DFT results

Calculations on Ga$_3$Ag$_2$ in P-3m1 with PBEsol yield an enthalpy of formation of 0.02 eV/atom.
Calculations on AlGaZn$_3$O$_6$ in R3m (-1.5% uniaxial strain along [0001]) with PBEsol yield a m$_e$* of 0.23 m0.
With WC, we obtain for ZrCl$_3$ in P6$_3$/mcm a theoretical E$_g$ of 0.00 eV.
Calculations on AgNS2 in Imm2 (at 2 GPa) with r2SCAN+D3(BJ) yield a cell parameter a of 2.748 angstrom, a b lattice parameter of 9.273 angstrom, a unit-cell edge length c of 5.208 angstrom, a theoretical density of 4.655 g cm⁻³, an average nearest-neighbor distance of 1.769 angstrom and a shortest Ag–X distance (X in the first shell) of 2.125 angstrom.
With PBE+D3(BJ), we obtain for ordered GaTe$_{0.5}$Se$_{0.5}$ in R3m (-2% biaxial strain in the (0001) plane) (remark: without LO-TO splitting) a highest-frequency Γ mode without LO–TO splitting of 295 cm^-1.
With AM05, we obtain for Ba2Sb in I4/mmm a density of states within about 0.2 eV of the Fermi energy of 0.667 states/eV per atom.
With PBEsol, we obtain for Mg$_3$B$_2$O$_6$ in Pnnm (-1.5% biaxial strain in the (010) plane) a m$_e$* of 0.45 m0.
With PBEsol, we obtain for Fe5Co4Pd in P4/mmm a volume of 11.4 Å^3/atom.
Calculations on ordered ZnSe$_{0.5}$Te$_{0.5}$ in P3m1 with SevenNet-l3i5 (machine-learned potential) yield a lowest q = 0 optical phonon frequency ν$_{opt}$ (minus sign if imaginary) of 46.93 cm^-1.
Calculations on Mn$_6$CrBiO$_{12}$ in Cm with r2SCAN yield a largest atomic spin magnetic moment of 3.880 Bohr magnetons.
Calculations on Pb$_6$Mn$_6$Tb in P6/mmm with PBE (remark: 4f levels left out) yield a theoretical k-mesh bandgap (can be wider than the actual bandgap, values under 0.1 eV given as 0) of 0.00 eV.
Calculations on NiAs$_2$ in Fm-3m (+1% uniaxial strain along [110]) with PBEsol yield a density of states within about 0.2 eV of the Fermi energy of 0.299 states/eV per atom, an average band velocity magnitude at E$_F$ of 5.499 10⁵ m/s, a strain energy of 0.426 meV per atom and a uniaxial stress (+ tensile, − compressive) of 0.826 GPa.
With PBE, we obtain for ordered Mg$_{0.4}$Zn$_{0.6}$O in C2/m (+3% shear strain between [010] and [100]) a m$_e$* of 0.24 m0.
Calculations on BeZrSi in P6$_3$/mmc (+0.75% biaxial strain in the (10-10) plane) with CHGNet 0.3.0 (machine-learned potential) yield a strain energy of 0.765 meV per atom and an average in-plane stress (tensile positive) of 1.193 GPa.
With PBE, we obtain for stishovite (SiO$_2$) a theoretical E$_g$ (direct) of 4.906 eV. As measured, it has an optical gap of 8.75 eV (single crystal, 290 K, optical absorption threshold).
With revTPSS, we obtain for a sheet of WMoS2Se2 (+2.25% biaxial strain in its plane) a theoretical E$_g$ of 1.18 eV.